DFT results

Compound	Space group	System	Method	Remark	Result	experiment
monoclinic Al1 Ga1 Zn2	C2/m	+2.4% biaxial strain in the (001) plane, other dimensions held	r2SCAN	doubtful: the k-mesh, or the interpolation on it, may be too coarse	density of electronic states g(E) within roughly 0.2 eV on either side of the Fermi level 0.291 states/eV per atom; average vF 14.12 10⁵ m/s	-
cubic LaTiO3	Pm-3m	-	SCAN	-	volume per atom 12.2 Å³/atom	volume 12.05 Å³/atom (diffraction)
orthorhombic C1 Ti2 Zr1	Cmmm	-	PET-OMat-S (machine-learned potential)	-	volume per atom 16.0 Å³/atom	-
cubic Ca1 O6 Sr1 V1 Zr1	F-43m	-	HSE06	-	largest single-site spin moment (m_max) 1.004 μB	-
tetragonal Fe1 Ge2	P4/mmm	spins alternating (100) planes	HSE06	-	computed band gap 0.00 eV	Fe1 Ge2 (I4/mcm): band gap 0 eV (metallic, no gap)
orthorhombic Cu2 Ge1 Se4 Zn1	Aem2	-	HSE06	doubtful: it includes the strain energy of another functional's geometry	energy relative to the ordered I-42m structure 2.573 meV/atom	-
rhombohedral Co5 Ni2 Pd1	R3m	-	r2SCAN	-	density of electronic states g(E) within roughly 0.2 eV on either side of the Fermi level 0.894 states/eV per atom; degree of spin polarisation around EF -68.61 %; largest single-site spin moment (m_max) 2.003 μB	-
monoclinic Ca1 Sn4 Sr1	P2/m	-	r2SCAN	-	Ca-site bond length averaged over the 6 nearest neighbours 3.284 Å	-
NbVF6	I4/mmm	-	PBEsol	-	volume per atom 15.8 Å³/atom	-
orthorhombic In2 Te1	Fmm2	+1.8% shear strain between [100] and [010]	MS-PBEl	-	density of electronic states g(E) within roughly 0.2 eV on either side of the Fermi level 0.313 states/eV per atom; average vF 7.027 10⁵ m/s	-
CaAg6Sn2	P4/mmm	-	MACE-MPA-0 (machine-learned potential)	-	ΔEf -0.14 eV/atom	-
Rb2InGaAs2O	Cm	at 3 GPa	r2SCAN	-	volume per atom 24.1 Å³/atom	-
CdSbI	P21/m	-	r2SCAN+D3(BJ)	doubtful	computed minimum direct band gap 0.412 eV	-
C5H10F6N2O4Se2	P21/c	-	r2SCAN+D3(BJ)	-	CBM effective mass 6.19 m₀	-
monoclinic C8H32B6CrO2	P2_1/c	at 6 GPa	r2SCAN	not the ground state; doubtful: the run may have ended in a false, metastable or unconverged electronic or spin state	net spin moment 0.04 μ_B/atom	-
MnZnS2	P3m1	spins alternating (0001) planes	PBEsol	-	volume per atom 20.1 Å³/atom	-
trigonal Pb1 Ru2 S6	P-31m	at 4 GPa	r2SCAN	-	volumetric change -3.780 %	-
BaLaFeRuO6	I-4	-	MACE-MPA-0 (machine-learned potential)	-	min. optical phonon freq. at Γ (imag. as negative) -74.61 1/cm	-
tetragonal Ba1 Na2 Se4 Si1	I-42m	-	PBEsol	-	second-order elastic constant C44 11.65 GPa	-
tetragonal Co1 Pt12 Re3	P4/mmm	-	r2SCAN	-	density 20.46 g/cm3; average nearest-neighbour interatomic distance 2.744 Å; lattice parameter a 3.933 Å; lattice parameter c 15.52 Å; Co-site bond length averaged over the 12 nearest neighbours 2.760 Å	-
Al2PSb	P3m1	-	r2SCAN	-	bulk modulus K 68 GPa	-
HfNi4Li	F-43m	-	HSE06	-	volume per atom 12.5 Å³/atom	-
orthorhombic As2 Cs1 Mg3 P1 Zn1	Pmm2	-1% biaxial strain in the (010) plane	r2SCAN	-	volume per atom 24.9 Å³/atom	-
Mg3ZnO4	Pmmm	-1% biaxial strain in the (100) plane	HSE06@PBE	-	computed minimum direct band gap 5.546 eV	-
Ag3AsSe3	R3c	+1.5% biaxial strain in the (0001) plane	PBEsol	-	volume per atom 22.4 Å³/atom	unstrained Ag3AsSe3 (R3c): volume 23.06 Å³/atom (diffraction)
rhombohedral Ga1 In1 S1 Se1	R3m	-0.8% biaxial strain in the (0001) plane	r2SCAN0	-	computed minimum direct band gap 2.644 eV	-
trigonal Bi2 Ge1 Sb2 Se7	P-3m1	-	r2SCAN+rVV10	without LO-TO splitting	top zone-centre optical mode 203 1/cm	-
orthorhombic Lu2 O3	Cmcm	-2% biaxial strain in the (010) plane	LDA	-	computed band gap 2.21 eV	unstrained Lu2 O3 (Ia-3): band gap 5.5 eV (optical edge)
orthorhombic Mo1 Nb5	Cmmm	-	LDA	-	density of electronic states g(E) within roughly 0.2 eV on either side of the Fermi level 1.279 states/eV per atom	-
rhombohedral Li7 O6 Ta1	R3	+2.25% shear strain between [0001] and [11-20]	HSE06+BSE	-	binding energy Eb of the lowest-energy direct exciton 1.889 eV; energy of the first bright exciton 4.896 eV; absorption edge at α = 10 μm⁻¹ 4.751 eV; reflectivity at 589 nm 10.39 %; n(589 nm) 1.952	-
orthorhombic Co6 Fe1 Mn1	Pmmm	-	HSE06	-	density of electronic states g(E) within roughly 0.4 eV on either side of the Fermi level 0.311 states/eV per atom; degree of spin polarisation around EF -36.51 %; largest single-site spin moment (m_max) 3.651 μB	-
tetragonal Mn1 N1	I4/mmm	+2% biaxial strain in the (001) plane, other dimensions held	PBEsol+SOC	-	net spin moment 0.00 μ_B/atom	-